| Formula | Symmetry | System | Theory | Volume [Å^3/atom] | lab value |
|---|---|---|---|---|---|
| Sr2CN2F2 | P-3m1 | - | rSCAN | 16.6 | - |
| ordered Sn₀.₈Ge₀.₂S₀.₈Se₁.₂ | P3m1, no. 156 | - | MACE-MPA-0+D3(BJ) (machine-learned potential) | 23.7 | - |
| AlInO₃ | R3c, no. 161 | -3% biaxial strain in the (10-10) plane | GGA-PBEsol | 9.8 | - |
| Zr5N4 | I4/m | - | MACE-MPA-0 (machine-learned potential) | 13.6 | - |
| CdGePAs | I2₁2₁2₁, no. 24 | - | PET-OMat-S (machine-learned potential) | 24.7 | - |
| Lu₂NBi | P4/nmm, no. 129 | - | HSE | 22.0 | - |
| Sr2Bi2O2Se3 | C2/m | - | r²SCAN | 24.8 | Sr2Bi2O2Se3 (P21/c): volume = 24.33 Å³/atom (295 K, diffraction) |
| PdW₄ | Fmmm, no. 69 | - | GGA-PBEsol | 15.4 | - |